Mn3(AsO4)(OH)4 (Pnma): calculated and measured properties

Volume. Calculations give 10.44 Å³/atom with r2SCAN+U. Experiment gives 10.31 Å³/atom (293 K, diffraction).

Density. Calculations give 3.69 g/cm³ with r2SCAN+U. Measurements give 3.87 g/cm³ (flinkite, single crystal, measured specific gravity), 3.76 g/cm³ (flinkite, single crystal, calculated from X-ray cell) and 3.78 g/cm³ (flinkite).